First-principles data

formula; space group; system; functional; remark; result; experiment
MoSSe; -; sheet, +0.5% uniaxial strain in its plane, at right angles to a shortest lattice vector; DFT (PBEsol); doubtful; ionisation energy 6.06 eV; -
orthorhombic Ni3B; Pnma, orthorhombic; -; DFT (PBEsol); -; atomic volume 9.1 Å^3/atom; volume = 9.48 Å³/atom (293 K, diffraction)
cubic spinel ZnIn2S4; -; -; DFT (PBE); -; atomic volume 22.7 Å^3/atom; volume = 21.21 Å³/atom (diffraction)
Au2B3; P63/mmc; -; PET-OMat-S (machine-learned potential); without LO-TO splitting; highest-frequency Γ mode without LO–TO splitting 522 cm-1; -
tetragonal BaPd2P2; P4/mmm, tetragonal; -; DFT (PBEsol); without LO-TO splitting; highest-frequency Γ mode without LO–TO splitting 325 cm-1; -
monoclinic In2PAs; Cm, monoclinic; -; HSE06 hybrid DFT; -; calculated bandgap 0.60 eV; -
rhombohedral LuSc3Ga2Al2O12; R3, rhombohedral; [0001] axis strained uniaxially by -1.2%; SevenNet-0 (machine-learned potential); without LO-TO splitting; highest-frequency Γ mode without LO–TO splitting 687 cm-1; -
monoclinic TiTa7; P2/m, monoclinic; -; SevenNet-0 (machine-learned potential); -; compression modulus 182 GPa; -
Pd3Co5Si8; Cm; +3% uniaxial strain along [100]; DFT (PBE); -; atomic volume 13.1 Å^3/atom; -
rhombohedral NaPO3; R3m, rhombohedral; -; DFT-LDA; -; hole conductivity effective mass (directional harmonic mean) 2.197 mₑ; -
GeSi7; Amm2; at 3 GPa; Tersoff (force field); -; atomic volume 19.7 Å^3/atom; -
wurtzite InP; P63mc; -; DFT (PBEsol); -; Debye temperature ΘD from the average sound velocity 293.5 K; InP (F-43m): Debye temperature = 425 K
trigonal TaSi2C3; P3m1, trigonal; +1% biaxial strain parallel to (0001); DFT (PBEsol); -; "DOS within ~0.2 eV of EF 0.380 states/eV per atom; E_strain 3.354 meV atom⁻¹; mean in-plane stress σ∥ (positive = tensile) 4.715 GPa"; -
TiAgAl2; P4/mmm; at 3 GPa; DFT (PBE); without LO-TO splitting; highest-frequency Γ mode without LO–TO splitting 337 cm-1; -
monoclinic TaNb2CP2; Cm, monoclinic; -; r2SCAN meta-GGA; -; atomic volume 14.7 Å^3/atom; -
Bi2Sc2Se3Te3; Cm; -; DFT-LDA; doubtful; hole conductivity effective mass (directional harmonic mean) 0.217 mₑ; -